First-principles data

[r²SCAN] Zn2Hg2SSeTe2 (Cmm2) (remark: doubtful: the gap is so narrow that the bands may be inverted): electron effective mass = 0.04 m_e
[LDA] NbV3Ni4 (I4mm) (remark: doubtful: it includes the strain energy of another functional's geometry): NbNi–VNi mixing energy (P4/nmm endmembers as reference) = 25.20 meV/atom
[PBEsol] Na3In3SeS5 (P31m), under 1 GPa pressure: calculated band gap = 1.81 eV
[Stillinger-Weber (force field)] HgZn2CdTe4 (Pm): mean atomic volume = 31.0 A^3/atom
[PBEsol] Sc3Al2N5 (R-3m), (0001) in-plane biaxial strain of +2%: E_strain = 13.12 meV/atom, mean in-plane stress σ_∥ (positive = tensile) = 10.14 GPa
[HSE06] half-Heusler ScPtSb (F-43m), -3% biaxial strain in the (110) plane, other dimensions held: calculated band gap = 0.89 eV
[r²SCAN] gamma-MoC (P-6m2): calculated band gap = 0.00 eV; vs measured: MoC (phase not stated): band gap 0 eV (a metal, no gap)
[MACE-MPA-0 (machine-learned potential)] BaCaMg2 (P4/mmm), on the lattice of BaSrMg2: min. optical phonon freq. at Γ (imag. as negative) = 41.45 cm⁻¹
[r2SCAN+SOC] ZrNb3C3 (R3m), under 4.5 GPa pressure: mean atomic volume = 12.8 A^3/atom
[MACE-MPA-0 (machine-learned potential)] TaNb2Pt3 (P4/mmm): ΔH_f = -0.66 eV/atom
[r²SCAN] hexagonal-diamond Ge (P63/mmc), +1.2% biaxial strain in the (11-20) plane: mean atomic volume = 23.3 A^3/atom; vs measured: unstrained Ge (Fd-3m): volume 22.64 Å³/atom (298 K, diffraction)
[PET-OMat-S (machine-learned potential)] Al4PAsSb2 (P3m1): mean atomic volume = 26.0 A^3/atom
[r²SCAN] Al2CN2O2 (P63/mmc): ε_s = 9.2
[PET-OMat-S (machine-learned potential)] Sr2MgBi2 (Cmc21): ΔH_f = -0.76 eV/atom
[rVV10] 1T-niobium ditelluride (P-3m1): N(E) within ~0.2 eV of E_F = 0.690 states/eV per atom, ⟨v_F⟩ = 4.243 10⁵ m/s
[HSE06] Pd2InGaSn2 (P-4m2): calculated band gap = 0.00 eV